According to r2SCAN+SOC, AlB2-type CrB2 [P6/mmm] has a DOS within ~0.2 eV of EF of 0.400 states/eV per atom, a max. atomic spin moment ms of 2.163 Bohr magnetons and a maximum absolute site-resolved orbital moment m_orb of 0.010 Bohr magnetons. In experiments on it, the ordered moment is 0.5 μB (hexagonal C32 (AlB2-type), single crystal, for Cr, neutron scattering).

According to DFT-PBEsol, In3AlB8 [P6/mmm] has an average volume per atom of 11.0 Å3/atom.

At the EAM (force field) level, TaMo15 [Pm-3m, No. 221] (+1.5% biaxial strain parallel to (001), zero out-of-plane strain) shows an energy difference ΔE with respect to the unstrained lattice of 13.00 meV per atom and a mean in-plane stress σ∥ (positive = tensile) of 8.509 GPa.

At the TM level, Mg4HfAg5 [P4/mmm, No. 123] shows a DOS within ~0.2 eV of EF of 0.483 states/eV per atom.

According to DFT-HSE06, Mg4IrPtIn2 [P-6m2, No. 187] has a minimum optical phonon frequency ω_min at the Γ point (imaginary modes negative) of 54.58 cm-1.

At the rev-vdW-DF2 level, SnGeSSe3 [P21/m, No. 11] shows an enthalpy of formation of -0.27 eV atom⁻¹.

At the DFT-r2SCAN level, TaMo6 [Fmmm] shows an average volume per atom of 15.9 Å3/atom.

At the N12 level, CdHgZn2S4 [Ama2] shows an electron effective mass m* of 0.15 m₀.